compound & space group & system & theory & V/N [Å³ per atom] & measured \\
\hline
TaRuCu2 & I4/mmm & - & PET-MAD-S 1.6 (machine-learned potential) & 13.6 & - \\
Al2Sn2Se3S & Fmm2 & uniaxial strain ε = -3% along [010] & DFT (LDA) & 23.9 & - \\
CaTiF6 (calcium fluorotitanate) & Fm-3m & - & DFT (LDA) & 16.7 & CaTiF6 (R-3m): volume = 16.99 Å³/atom (diffraction) \\
Li3PO4 (trilithium phosphate) & I-42m & - & MS2 & 9.4 & Li3PO4 (Pnma): volume = 9.89 Å³/atom (diffraction) \\
Ba2MoO4 & I4/mmm & - & SevenNet-l3i5 (machine-learned potential) & 16.6 & - \\
ordered Sn0.25Si0.75 & Cm & (001) biaxial strain, ε = +3% & SevenNet-0 (machine-learned potential) & 24.2 & - \\
In6P2As3Sb & P3m1 & - & optB86b-vdW & 29.0 & - \\
GaAl3P3As & Pmm2 & - & DFT-r2SCAN & 21.0 & - \\